Simulation summary

PET-OMat-S (machine-learned potential) gives Ag₅Se (P6̄2m) an energy of formation of 0.01 eV per atom. DFT (PBEsol) predicts that B₃CSc₄Ta₂ (P1) has a volume of 15.4 Å³ per atom. r2SCAN meta-GGA gives a neutral Ge vacancy defect (Vac_Ge) (5-fold site) in Ge₃IrSr (I4mm) (25-atom host supercell) a mean outward shift of the defect site's first shell of neighbours of 0.167 Å and a largest shift of a host atom of 0.167 Å. DFT (PBEsol) predicts that a (112̄0)-oriented surface of GeTi₂ (P6₃/mmc) (film 13.4 angstroms in thickness) has a work function of 4.30 eV. SG4 gives the (10-11) surface of Ti (P6/mmm) (15.9 Å film) (remark: doubtful: it includes the strain energy of another functional's geometry) a surface energy of 2.26 J/m². As measured, Ti (P63/mmc) has a mean surface energy of 1.7 J/m². r2SCAN meta-GGA gives AgAuK₂S₂ (Amm2) a shear modulus (Hill average) of 18.20 GPa, a Young's modulus (Hill average) of 45.71 GPa, a Poisson's ratio (Hill average) of 0.256, a longitudinal speed of sound in a polycrystal of 3.375 km/s, a transverse speed of sound in a polycrystal of 1.934 km/s and an elastic Debye temperature of 217.5 K. DFT (PBEsol) predicts that a neutral Sc antisite on the Zn site (Sc_Zn) (site 4 of 4) in Mg₃ScZn₈ (P3m1) (36-atom host supercell) has a density of states within about 0.4 eV of the Fermi level of 0.389 states/eV per atom. DFT-LDA predicts that Pb substituting for Ti in geikielite (MgTiO3) (R-3) (1 in 8) has a computed widest gap near the Fermi level of 3.016 eV and a computed gap between filled and empty levels of 3.016 eV. As measured, undoped MgTiO3 (R-3) has a band gap of 3.7 eV (298 K). MACE-MPA-0 (machine-learned potential) gives B₄W (Immm) an energy of formation of -0.05 eV per atom. DFT (PBEsol) predicts that a (110)-oriented surface of Ga₄MoRh₅ (P4/mmm) (film 8.1 angstroms in thickness) has a density of states within about 0.2 eV of the Fermi level of 0.664 states/eV per atom. MACE-MPA-0 (machine-learned potential) gives BW (P2₁/m) a volume of 10.4 Å³ per atom. Experimentally, BW (I41/amd) has a volume of 10.27 Å³/atom (diffraction). DFT-LDA predicts that a (100)-oriented surface of AlBaGeZn₂ (I4mm) (film 11.1 angstroms in thickness) has a computed band gap of 0.00 eV. TPSS gives H₂Ra₂Te (I4/mmm) (remark: doubtful) a hole mass (harmonic mean over directions) of 1.601 m_e. DFT (PBEsol) gives a neutral Hf vacancy defect (Vac_Hf) in HfO₈Si₂Ti (C222) (48-atom host supercell) a net spin moment of the cell of 4 μB and a largest spin moment on one atom of 0.842 μB. HSE06 hybrid DFT gives CoNi3Au2Cu2N2 (Fmmm) (remark: doubtful) a largest spin moment on one atom of 2.153 μB. HSEsol predicts that a neutral O vacancy defect (Vac_O) (site 2 of 3) in O₅Y₂Zr (C2/c) (32-atom host supercell) has a computed widest gap near the Fermi level of 3.673 eV and a computed gap between filled and empty levels of 1.692 eV.